DFT results

PBE predicts that monoclinic HfMo₃N₄ (P2/m) (ε_biax = -1% in the (001) plane) has a lattice constant a of 4.952 Å, a lattice constant b of 2.897 Å, a lattice constant c of 5.776 Å, a density of 10.47 g/cm³, a mean distance to the nearest neighbour of 2.186 Å and a shortest distance from Mo to its first shell of neighbours of 2.166 Å.
PBE+D3(BJ) predicts that rhombohedral Bi₂Te₃ (R3̄m) has a lattice constant a of 4.387 Å, a lattice constant c of 30.28 Å, a density of 7.904 g/cm³ and a mean distance to the nearest neighbour of 3.104 Å. As measured, it has a = 4.383, c = 30.487 Å (tetradymite, 298 K) and a density of 7.859 g/cm³ (hexagonal, 298 K).
PET-OMAD-S+D3(BJ) (machine-learned potential) gives rhombohedral InGaSe₂ (R3m) a volume of 25.0 Å³ per atom.
PBE predicts that smithsonite (ZnCO3) (R-3c) has a volume of 9.9 Å³ per atom. Experimentally, it has a volume of 9.39 Å³/atom (diffraction).
WC predicts that rhombohedral PdCo₃ (R3̄m) has a density of states within about 0.2 eV of the Fermi level of 1.163 states/eV per atom, a mean Fermi velocity of 2.872 10⁵ m/s, a spin polarisation near the Fermi level of -71.23 % and a largest spin moment on one atom of 1.810 μB.
PET-MAD-S 1.6 (machine-learned potential) gives NaCsGeBr6 (F-43m) a volume of 35.7 Å³ per atom.
MACE-MPA-0 (machine-learned potential) predicts that CrMnO4 (Cmmm) (at 5 GPa) has a volume of 9.6 Å³ per atom. In experiments on CrMnO4 (Cmcm) at ambient pressure, the volume is 12.84 Å³/atom (298 K, diffraction).
PBEsol gives trigonal Ga₂PAs (P3m1) a lattice constant a of 3.910 Å, a lattice constant c of 6.450 Å, a density of 4.771 g/cm³ and a mean distance to the nearest neighbour of 2.383 Å.
PBE+D3 predicts that a two-dimensional structure of CuGaTe₂ has a density of states within about 0.2 eV of the Fermi level of 0.635 states/eV per atom.
r²SCAN+rVV10 predicts that hexagonal SbB₃N₄ (P6̄m2) (same cell size and shape as AlB₃N₄) has a density of states within about 0.2 eV of the Fermi level of 0.089 states/eV per atom.
PBEsol predicts that orthorhombic Li₂MnF₄ (Cmmm) (ε_biax = +1% in the (001) plane) has a largest spin moment on one atom of 4.547 μB, an energy relative to the unstrained cell of 0.288 meV/atom and a mean in-plane stress, positive in tension of 0.917 GPa.
SevenNet-0 (machine-learned potential) gives monoclinic InAl₂GaS₆ (Cm) (remark: doubtful: it relaxed to a cell whose proportions differ from the given one's by over 8%) a bulk modulus of 20 GPa.
r2SCAN gives cubic Ag₂LiScF₆ (Fm3̄m) (under 6 GPa pressure) a mean electron mass of 0.48 electron masses.
PBEsol predicts that tetragonal ZrWN (P4/nmm) has a resistivity times mean free path, ρλ (along c) of 14.42 10⁻¹⁶ Ω m².
PBEsol gives rhombohedral CeZr (R3̄m) a density of states within about 0.2 eV of the Fermi level of 2.332 states/eV per atom and a mean Fermi velocity of 2.745 10⁵ m/s.
PBE gives tetragonal AgY₂Ge₂ (P4/mbm) a lattice constant a of 7.158 Å, a lattice constant c of 4.275 Å, a density of 6.533 g/cm³ and a mean distance to the nearest neighbour of 2.761 Å.
PBE gives hexagonal FeRh₂Ni (P6̄m2) (same cell size and shape as FeCo₂Ni) a density of states within about 0.2 eV of the Fermi level of 1.471 states/eV per atom, a mean Fermi velocity of 2.814 10⁵ m/s, a spin polarisation near the Fermi level of 48.04 % and a largest spin moment on one atom of 1.797 μB.
r2SCAN predicts that orthorhombic W₃MoGeSi₇ (Amm2) (ε_biax = +3% in the (010) plane) has a lattice constant a of 3.322 Å, a lattice constant b of 6.365 Å, a lattice constant c of 16.17 Å, a density of 8.904 g/cm³, a mean distance to the nearest neighbour of 2.637 Å and a shortest distance from Ge to its first shell of neighbours of 2.685 Å.
PBEsol gives trigonal GaAlN₂ (P3m1) a bulk modulus of 196 GPa.
r²SCAN+rVV10 gives alpha-MgCl₂ (under 4 GPa pressure) a volume of 19.6 Å³ per atom. Measurements on MgCl2 (R-3m) at ambient pressure find a volume of 21.88 Å³/atom (diffraction).
PBEsol predicts that monoclinic GeSi₂N₄ (Cc) (+2% biaxial strain parallel to (001), zero out-of-plane strain) has a mean distance to the nearest neighbour of 1.778 Å, a shortest distance from Ge to its first shell of neighbours of 1.848 Å and a longest distance from Ge to its first shell of neighbours of 1.885 Å.
RPBE gives orthorhombic PtCu (Pmmn) a volume of 14.4 Å³ per atom.
PBEsol+D3(BJ) predicts that orthorhombic Na₃Sb (Pmm2) has a density of states within about 0.2 eV of the Fermi level of 0.228 states/eV per atom.
PBE gives LaHg2 (P6/mmm) a volume of 27.0 Å³ per atom. Experimentally, LaHg2 (P6/mmm) has a volume of 25.83 Å³/atom (diffraction).
PBEsol gives cubic SrNbO₃ (uniaxial [001] strain of -3%, laterally clamped) a mean distance to the nearest neighbour of 2.143 Å, a shortest distance from Sr to its first shell of neighbours of 2.799 Å and a longest distance from Sr to its first shell of neighbours of 2.841 Å.
PBE gives a two-dimensional structure of TiSnSe₄ (in-plane strain: +4.8%, biaxial) a work function of 6.02 eV.
HSE06 predicts that KRbCd2O3 (R-3m) (at 2 GPa) has a theoretical band gap of 0.37 eV.
PBEsol gives 4H-Ag (P6₃/mmc) a density of states within about 0.2 eV of the Fermi level of 0.274 states/eV per atom and a mean Fermi velocity of 13.48 10⁵ m/s.
PBE+D3(BJ) predicts that Nb2W2S7Se (P3m1) (+1.5% uniaxial strain along [1-100]) has a lattice constant a of 3.269 Å, a lattice constant c of 24.16 Å, a density of 6.426 g/cm³, a mean distance to the nearest neighbour of 2.445 Å, a shortest distance from Se to its first shell of neighbours of 2.573 Å and a longest distance from Se to its first shell of neighbours of 2.583 Å.
rSCAN gives cubic Mg₂AgGe (F4̄3m) a theoretical band gap of 0.00 eV.
PBE gives monoclinic MoFeAl₆ (C2/m) (ε_biax = +2.4% in the (100) plane) a density of states within about 0.2 eV of the Fermi level of 0.518 states/eV per atom.
PBE predicts that CaTiCo10 (P6/mmm) (remark: doubtful) has a volume of 13.2 Å³ per atom.